Computed values

With r2SCANh, we obtain for KInP<sub>2</sub>S<sub>6</sub> (Imm2, #44) (remark: doubtful: it includes the strain energy of another functional's geometry) an energy of mixing ΔE<sub>mix</sub> (reference states: InPS<sub>3</sub> and KPS<sub>3</sub>, both in space group Immm) of -3.479 meV atom⁻¹.
Calculations on TiSe<sub>2</sub> (Fd-3m, #227) (keeping the TiS<sub>2</sub> lattice) with r2SCAN+rVV10 yield a computed E<sub>gap</sub> of 0.00 eV. In the lab, unstrained TiSe2 (1T, normal (undistorted) phase, P-3m1) shows a band gap of 0.08 eV (single crystal, ARPES).
Calculations on Sc<sub>3</sub>ZrCu<sub>2</sub> (P4/mmm, #123) ((001) plane strained biaxially by +2.4%) with DFT-HSE06 yield an atomic volume of 20.2 A^3/atom.
Calculations on LaN2 (C2/c) with BLYP yield an atomic volume of 15.6 A^3/atom.
Calculations on LiTlRuH<sub>6</sub> (P312, #149) with TASK yield a hole conductivity effective mass (directional harmonic mean) of 0.471 m_e.
With DFT-r2SCAN, we obtain for VNb2Mo5 (I4/mmm) an ab-plane electron-phonon resistivity at 300 K of 5.066 micro-ohm cm, an e-ph resistivity at 300 K (I ∥ c) of 5.009 micro-ohm cm, an electron-phonon coupling constant λ of 0.270 and an electron mean free path at 300 K of 16.20 nm.
With DFT-r2SCAN, we obtain for Sc<sub>4</sub>CN (P2/m, #10) an atomic volume of 16.9 A^3/atom.
With DFT-PBEsol, we obtain for K6OTe2 (Fm-3m) a conduction-band effective mass of 0.27 m_e.